DFT results

r²SCAN run on monoclinic K3PmSm2O6 (C2/m, No. 12) finished: volume = 17.2 Å³/atom
r²SCAN run on tetragonal CoPt2Zn (P4/mmm, No. 123) finished: volume = 13.8 Å³/atom
r²SCAN run on tetragonal V4MoAl (P4/mmm, No. 123) finished: volume = 14.2 Å³/atom
r²SCAN run on tetragonal Nb6PtGa (I4/mmm, No. 139) finished: volume = 17.3 Å³/atom
r²SCAN run on tetragonal Pa2MoO6 (I4/mmm, No. 139) finished: volume = 12.2 Å³/atom
r²SCAN run on tetragonal Co2Pt3Cu (P4/mmm, No. 123) finished: volume = 13.4 Å³/atom
r2SCAN+rVV10 run on monoclinic PdInBi3 (C2/m, No. 12) finished: volume = 27.3 Å³/atom
r2SCAN+rVV10 run on monoclinic C3H6IN3S2 (C2/c, No. 15) finished: volume = 13.2 Å³/atom; vs measured: volume = 13.44 Å³/atom (150 K, diffraction)